Calculated properties

Calculations on HP3-silicon(IV) sulfide with GGA-PBEsol yield a volume of 21.7 Å³ per atom. As measured, it has a volume of 21.34 Å³/atom (diffraction).
Calculations on monoclinic LaAs₂ (lanthanum diarsenide) (P2₁/m, #11) with GGA-PBEsol yield a volume of 23.5 Å³ per atom. When LaAs2 (Cc) is measured, the volume is 24.90 Å³/atom (295 K, diffraction).
With HSE06, we obtain for BaMg2AgAl (I4mm) a volume of 27.4 Å³ per atom.
Calculations on Cd3HgS2Te2 (P3m1) with N12 yield a volume of 29.7 Å³ per atom.
With PET-OMAD-S (machine-learned potential), we obtain for hexagonal Zr₄GaSiC₂ (P6̄m2, #187) a volume of 16.2 Å³ per atom.
With optPBE-vdW, we obtain for rhombohedral SrMgGa₂ (R3m, #160) a volume of 26.8 Å³ per atom.
With GGA-PBEsol, we obtain for orthorhombic TiTaNbC₃ (Imm2, #44) (remark: doubtful: it relaxed to a cell whose proportions differ from the given one's by over 8%) a volume of 10.6 Å³ per atom.
With PET-OMAD-S (machine-learned potential), we obtain for tetragonal Mo₃Ru (P4/mmm, #123) a volume of 14.9 Å³ per atom.
Calculations on tetragonal ordered Ta₀.₅Nb₀.₅Rh₂Al₃ (I4/mmm, #139) with GGA-PBEsol yield a volume of 14.2 Å³ per atom.
Calculations on orthorhombic ordered Pd₂Si₀.₅Ge₀.₅ (Imma, #74) with vdW-DF3-opt2 yield a volume of 15.1 Å³ per atom.
Calculations on tetragonal potassium acid fluoride with LDA yield a volume of 12.1 Å³ per atom. In the lab, it shows a volume of 13.68 Å³/atom (diffraction).
Calculations on Ti4AuSiC2 (P-6m2) with HISS yield a volume of 13.0 Å³ per atom.
Calculations on monoclinic BaHCl₂ (P2/m, #10) with N12 yield a volume of 24.5 Å³ per atom.
Calculations on trigonal Hf₂SnS₂Se₄ (P3m1, #156) with r2SCAN+D3(BJ) yield a volume of 24.6 Å³ per atom.
Calculations on rhombohedral H₃SBr (R3m, #160) (-1.5% uniaxial strain along [1-100]) with PET-OMat-S+D3(BJ) (machine-learned potential) yield a volume of 15.3 Å³ per atom.
Calculations on trigonal LiSrCuF₆ (P312, #149) (+0.75% uniaxial strain along [1-100]) with HSE06 yield a volume of 13.3 Å³ per atom.
Calculations on Ti4ZnInN2 (P-6m2) with r2SCAN+rVV10+SOC yield a volume of 13.5 Å³ per atom.
Calculations on cubic LiAg₂AlF₆ (Fm3̄m, #225) with r²SCAN yield a volume of 11.0 Å³ per atom.
Calculations on orthorhombic Sc₂GaP (Cmcm, #63) (+1% biaxial strain in the (001) plane) with GGA-PBEsol yield a volume of 19.0 Å³ per atom.
Calculations on tetragonal Au₃CuCl₄ (I4̄2m, #121) with PET-OMat-S (machine-learned potential) yield a volume of 25.2 Å³ per atom.
Calculations on tetragonal Ta₄GaGe (I422, #97) with r²SCAN yield a volume of 16.7 Å³ per atom.
With r²SCAN, we obtain for hexagonal ZrZn₂ (P6₃/mmc, #194) a volume of 16.8 Å³ per atom. Measurements on ZrZn2 (Fd-3m) find a volume of 16.86 Å³/atom (diffraction).
Calculations on rhombohedral SrAu₂Sn (R3̄m, #166) with SOGGA11 yield a volume of 27.4 Å³ per atom.
Calculations on Ca2AsF (Pmmn) with WC yield a volume of 21.9 Å³ per atom.